Computed values

According to HSE06 hybrid DFT, B2S2Te [I41md] (-3.6% uniaxial strain along [110], other dimensions held) has a calculated smallest direct gap of 2.530 eV.

According to DFT (PBEsol), SrIn₂Se₄ [Cccm, #66] has a volume of 28 Å³/atom.

At the PET-OMat-S (machine-learned potential) level, SnSi₃ [P4̄m2, #115] (+1.5% uniaxial strain along [110]) shows an energy relative to the unstrained cell of 1.442 meV/atom and a uniaxial stress, positive in tension of 1.303 GPa.

According to r2SCAN meta-GGA, Si₈CGe₇ [C2, #5] (-0.75% biaxial strain in the (001) plane) has a volume of 19 Å³/atom.

According to MACE-MPA-0 (machine-learned potential), Cu₂CdSnO₄ [P3̄1m, #162] has a volume of 14 Å³/atom.

At the rev-vdW-DF2 level, CdAl₂SnO₆ [P3̄m1, #164] (-0.75% biaxial strain in the (0001) plane) shows a lowest optical phonon at the zone centre (negative if imaginary) of 51.88 cm⁻¹.

According to r2SCAN meta-GGA, Sr₂ZrTiO₆ [I4/m, #87] (-1% uniaxial strain along [001]) (remark: without LO-TO splitting) has a top optical phonon of 830 cm-1.

At the DFT (PBE) level, LaSc₂S₄I [P4/mmm, #123] shows a hole mass (harmonic mean over directions) of 0.614 m_e.

At the DFT (PBEsol) level, cubic perovskite cesium calcium fluoride [Pm3̄m, #221] (+2% biaxial strain in the (001) plane) shows an energy relative to the unstrained cell of 4.857 meV/atom and a mean in-plane stress, positive in tension of 2.164 GPa.

According to DFT (PBE), BaTi2SnO6 [Fm-3m] has a hole mass (harmonic mean over directions) of 0.842 m_e.

When MgAl2O4 (Fd-3m) at ambient pressure is measured, the volume is 9.87 Å³/atom (diffraction). According to DFT (PBEsol), magnesium aluminum oxide spinel (at 10 GPa) has a volume of 9 Å³/atom.

Measurements on unstrained LiCl (NaCl structure, Fm-3m) find a band gap of 9.3 eV. According to HSE06@PBE, B1 lithium chloride (+1.6% biaxial strain in the (110) plane) has a calculated band gap of 7.7 eV.

At the MACE-MPA-0 (machine-learned potential) level, AlGaP₂ [P3m1, #156] shows an elastic constant C44 of 36.88 GPa, a Poisson's ratio (Hill average) of 0.286, a Vickers hardness (empirical estimate) of 6.594 GPa, a longitudinal speed of sound in a polycrystal of 6.805 km/s, a transverse speed of sound in a polycrystal of 3.726 km/s and an elastic Debye temperature of 448.8 K.

In experiments on unstrained Cu2CdGeSe4 (I-42m), the band gap is 1.29 eV (300 K). At the PBEsol0 level, stannite Cu2CdGeSe4 [I-42m] (-2.4% biaxial strain in the (001) plane) shows a calculated smallest direct gap of 1.173 eV.

At the DFT (PBEsol) level, ScInO₃ [R3c, #161] (+2% biaxial strain in the (0001) plane) shows a volume of 12 Å³/atom.

At the DFT (PBEsol) level, Zr2GeSiO8 [I-4] shows a static permittivity of 17.